Calculated properties

EAM (force field) run on D019 WCo3 [P6_3/mmc, hexagonal], -1.5% biaxial strain in the (10-10) plane finished: volume = 12 Å³/atom; vs measured: unstrained WCo3 (P63/mmc): volume 11.69 Å³/atom (diffraction)
HSE run on rhombohedral LaNiCuGa [R3m, rhombohedral] finished: theoretical band gap = 0.0 eV
PET-OMat-S (machine-learned potential) run on trigonal zinc(II) oxide (ZnO) [P3m1, trigonal], +1.2% biaxial strain in the (0001) plane finished: lowest optical phonon at the zone centre (negative if imaginary) = 59.21 cm⁻¹
PET-MAD-S 1.6 (machine-learned potential) run on tetragonal Ba4GeS5 [I4, tetragonal] finished: formation energy = -2.0 eV/atom